{"formula": "B1 zinc(II) oxide", "lab value": "ZnO (P63mc): Poisson's ratio = 0.348 (ceramic, 298 K, 1.8% porosity), longitudinal speed of sound = 6350 m/s, Debye temperature = 414 K (calorimetric, T→0 limit from published cryogenic heat capacities); ZnO (wurtzite, P63mc): transverse speed of sound = 2945 m/s", "xc": "PET-OMAD-S (machine-learned potential)", "Hill-averaged Poisson ratio": 0.318, "polycrystalline longitudinal sound velocity [km/s]": 6.195, "polycrystalline transverse sound velocity [km/s]": 3.202, "Θ_D (elastic) [K]": 500.2}
{"formula": "Nb₂Fe₂SbAs", "sg": "P4̄m2, tetragonal", "xc": "PBEsol", "theoretical bandgap [eV]": 0.44}
{"formula": "L12 TiPd₃", "lab value": "volume = 13.94 Å³/atom (diffraction)", "xc": "PW91", "atomic volume [Å³/atom]": 15.1}
{"formula": "Ga₂AlP₂Sb", "sg": "Cm, monoclinic", "xc": "GW (G₀W₀@PBE)", "theoretical min. direct gap [eV]": 1.493}